Simulation summary

Within r2SCAN, hexagonal Sc₂Fe₃Al (P6₃/mmc) is found to have a cell volume per atom of 15.3 Å3/atom.
cementite (iron carbide) was studied in r2SCAN, where its cell volume per atom equals 9.6 Å3/atom. As measured, it has a volume of 9.68 Å³/atom (160 K, diffraction).
Within r2SCAN+rVV10, K3As (P63cm) is found to have a cell volume per atom of 36.3 Å3/atom. When K3As (P63/mmc) is measured, the volume is 36.99 Å³/atom (diffraction).
Within r2SCAN, ZnC2O4 (P21/c) is found to have a cell volume per atom of 10.4 Å3/atom.
BiAl2Se4 (P4/nnc) was studied in r2SCAN+rVV10, where its cell volume per atom equals 27.0 Å3/atom.
Within r2SCAN, InTaS2 (P-6m2) is found to have a cell volume per atom of 20.9 Å3/atom.
Within r2SCAN+rVV10, monoclinic Sc₃As₂S (C2/m) is found to have a cell volume per atom of 19.4 Å3/atom.
rhombohedral MgHgTe₂ (R3m) was studied in r2SCAN+rVV10, where its cell volume per atom equals 34.0 Å3/atom.
Er3Ni6Sn5 (Immm) was studied in r2SCAN, where its cell volume per atom equals 17.9 Å3/atom.
Within r2SCAN, tetragonal Sc₇In₃N₂ (I4/mmm) is found to have a cell volume per atom of 19.4 Å3/atom.
orthorhombic Be₂PN₃ (Cmc2₁) was studied in r2SCAN+rVV10, where its cell volume per atom equals 7.8 Å3/atom.
Within r2SCAN+rVV10, Ho2FeAl3 (R-3m) is found to have a cell volume per atom of 18.8 Å3/atom.
Within r2SCAN+rVV10, orthorhombic Cs₂PtTe₂ (Immm) is found to have a cell volume per atom of 37.5 Å3/atom.
orthorhombic Bi₃GaO₆ (Cmc2₁) was studied in HSE06, where its cell volume per atom equals 15.8 Å3/atom.
HoFeO3 (Pnma) was studied in r2SCAN+U, where its cell volume per atom equals 11.2 Å3/atom. When it is measured, the volume is 11.22 Å³/atom (diffraction).
Within PBEsol, orthorhombic Pd₄Au₃ (Immm) is found to have a cell volume per atom of 15.6 Å3/atom.
Within HSE06, rhombohedral Ag₃ScCl₆ (R3̄) is found to have a cell volume per atom of 24.3 Å3/atom.
Within r2SCAN, tetragonal PtVO₄ (I4₁md) is found to have a cell volume per atom of 10.3 Å3/atom.
Within r2SCAN, hexagonal PmAl₃ (P6₃/mmc) is found to have a cell volume per atom of 20.7 Å3/atom.
Within r2SCAN, LaPdZnSi2 (I-4m2) is found to have a cell volume per atom of 18.2 Å3/atom.
orthorhombic TiSn₇O₁₆ (Immm) was studied in r2SCAN, where its cell volume per atom equals 11.9 Å3/atom.
Within r2SCAN, tetragonal FePd₈ (I4/mmm) is found to have a cell volume per atom of 14.7 Å3/atom.
Within r2SCAN, NaScGe₂O₆ pyroxene is found to have a cell volume per atom of 12.4 Å3/atom. Experiment gives NaScGe2O6 (C2/c) a volume of 12.38 Å³/atom (293 K, diffraction).
Np2NiIr3 (R-3m) was studied in r2SCAN, where its cell volume per atom equals 17.3 Å3/atom.